Computed values

Within r²SCAN, TaMoN2 [P2] is found to have a bulk modulus of 359 GPa.
Au incorporated on the Li sublattice in lithium niobite (LiNbO2) (1 out of 8) was studied in B3PW91, where its computed largest gap near EF equals 2.029 eV and its computed HOMO-LUMO gap equals 2.029 eV.
ordered CdTe0.5S0.25Se0.25 [Cm, No. 8] was studied in HSE06, where its density equals 5.445 g/cm³, its ⟨dNN⟩ equals 2.660 angstrom, its cell length a equals 16.44 angstrom, its unit cell dimension b equals 4.454 angstrom, its c-axis lattice parameter equals 7.691 angstrom and its conventional unit-cell parameter β equals 117.9 degrees.
Within LDA, K incorporated on the Rb sublattice in rubidium tin bromide RbSn2Br5 [Fmmm, No. 69] (1 out of 4) is found to have a computed largest gap near EF of 2.141 eV and a computed HOMO-LUMO gap of 2.141 eV. Measurements on undoped RbSn2Br5 (I4/mcm) find an optical gap of 3.08 eV (powder, 295 K, diffuse reflectance).
A neutral Au vacancy in Sr2AuBiO6 [C2/m] (50-atom cell, from the pure elements) was studied in r²SCAN, where its E_form equals 5.3 eV.
Within HSE06, the magnesium nickel oxide Mg2NiO4 [Cmmm, No. 65] (remark: doubtful: it includes the strain energy of another functional's geometry) is found to have a heat of formation of -2.0 eV/atom.
A neutral Bi-on-Co antisite defect in cobalt bismuth oxide Co2BiO6 [P-31m, No. 162] (27 atoms per supercell) was studied in r²SCAN, where its average outward relaxation of the first-neighbor shell around the defect equals 0.209 angstrom and its maximum host-atom displacement Δr_max equals 0.221 angstrom.
Within r²SCAN+D3(BJ)-ATM+SOC, intermetallic HfTa4Nb5 [P4/mmm, No. 123] is found to have a DOS near EF (about ±0.2 eV) of 1.400 states/eV per atom.